PET-OMat-S (machine-learned potential) predicts that a sheet of MoWTe4 (remark: doubtful: the cell and its end members may not have kept one structure) has an energy of mixing from MoTe2 and WTe2 as such sheets of -1.104 meV/atom. r2SCAN+D3(BJ) predicts that an isolated sheet of MoWS$_2$Se$_2$ [Cm] (3L) has a mean distance to the nearest neighbour of 2.443 Å, a height between the outermost atoms of 15.89 Å and a mean spacing of the layers of 6.337 Å. PET-OMAD-S (machine-learned potential) gives A15 niobium-germanium [Pm$\bar{3}$n] a highest zone-centre vibration of the computed cell of 223.6 cm⁻¹. DFT (PBEsol) predicts that the (11$\bar{2}$0) surface plane of Cd$_4$S$_3$Te [R$\bar{3}$m] (5.8 Å thin film) has a calculated band gap of 0.00 eV. r2SCAN+rVV10 predicts that YB$_6$ (yttrium hexaboride) [Pm$\bar{3}$m] has a density of states within about 0.4 eV of the Fermi level of 0.118 states/eV per atom. DFT (PBEsol) gives the (110) surface plane of rocksalt strontium telluride [Fm$\bar{3}$m] (9.4 Å thin film) a mean distance to the nearest neighbour of 3.208 Å, a distance between the film's outermost nuclei of 7.180 Å and a shortest distance between two atoms of 3.179 Å. DFT (PBE) gives WTaS$_2$Se$_2$ [P3m1] a density of states within about 0.4 eV of the Fermi level of 0.352 states/eV per atom. In the lab, SiO2 (phase not stated) shows an electron affinity of 0.9 eV. DFT (PBEsol) gives the (0001) surface plane of quartz (silica) [P3$_2$21] (9.2 Å thin film) an electron affinity of 4.96 eV. DFT-LDA gives Ba$_4$I$_7$Cl [Pm] an electron effective mass of 0.54 electron masses. r2SCAN+rVV10 gives a Br atom occupying a Se lattice site (Br$_\text{Se}$) (site 4 of 6) in Hf$_4$SSe$_6$Te [Pm] (substitution level 1/12) a calculated gap between filled and empty levels of 0.000 eV. SevenNet-l3i5 (machine-learned potential) predicts that Mg4ZnO5 [Immm] has a bulk modulus of 148 GPa. r2SCAN+rVV10 predicts that MgSiAsP [I2$_1$2$_1$2$_1$] has a calculated band gap of 1.48 eV. r2SCAN meta-GGA gives a N atom occupying an O lattice site (N$_\text{O}$) (site 7 of 8) in Ti$_2$ZrHfO$_8$ [Pm] (substitution level 1/16) a net spin moment of the cell of 1 μB and a largest spin moment on one atom of 0.571 μB. DFT (PBEsol) gives the (110) surface of TaVC2 [P4/mmm] (4.4 Å film) a work function of 3.51 eV. AM05 predicts that the (010) surface plane of Si$_3$CSn$_2$ [Imm2] (11.8 Å thin film) has a surface energy of 1.07 J/m². DFT (PBE) gives a Zn atom occupying a Ni lattice site (Zn$_\text{Ni}$) in NiCoFe [I4mm] (11.1% Zn doping) a density of states within about 0.4 eV of the Fermi level of 1.029 states/eV per atom, a spin polarisation near the Fermi level of -55.74 %, a net spin moment of the cell of 42.05 μB and a largest spin moment on one atom of 2.575 μB. PET-OMat-S+D3(BJ) (machine-learned potential) predicts that ZnMg$_2$Si$_3$N$_6$ [Cm] has a shear modulus (Hill average) of 87.18 GPa, a Young's modulus (Hill average) of 221.6 GPa, a highest zone-centre vibration of the computed cell of 1029 cm⁻¹ and an energy of mixing from ZnSiN2 and MgSiN2 in the R3m structure of -10.09 meV/atom. HSE06@PBE predicts that an isolated sheet of PAsO$_4$ [Pnma] (layer count 1) has an electron affinity of 3.70 eV. Experimentally, bulk InS (Pnnm) has a band gap of 1.9 eV (single crystal, 300 K, optical measurements). PBE0@PBE gives an isolated sheet of InS (indium monosulfide) [P6$_3$/mmc] (layer count 1) a calculated band gap of 3.36 eV. MACE-MPA-0 (machine-learned potential) predicts that the (100) surface plane of HfTiO$_4$ (hafnium titanate) [P2$_1$] (9.9 Å thin film) has a surface energy of 1.07 J/m². PET-OMat-S (machine-learned potential) gives a neutral vacancy on the Rh sublattice (V$_\text{Rh}$) in PtRh [R$\bar{3}$m] (in the rhodium-rich limit, using a cell of 32 atoms) a formation energy of 1.15 eV. r2SCAN meta-GGA gives a neutral vacancy on the Se sublattice (V$_\text{Se}$) in BiSeCl (bismuth selenochloride) [Pnma] (periodic cell with 24 atoms) a calculated widest gap near the Fermi level of 1.774 eV and a calculated gap between filled and empty levels of 1.774 eV. DFT (PBEsol) gives the (010) surface plane of CrB-type YGe [Cmcm] (10.8 Å thin film) (remark: doubtful: it includes the strain energy of another functional's geometry) a surface energy of 1.06 J/m². PBE+D3(BJ) predicts that the (100) surface of tetragonal LaOCl [P4/nmm] (10.3 Å film) has a calculated smallest direct gap of 4.225 eV.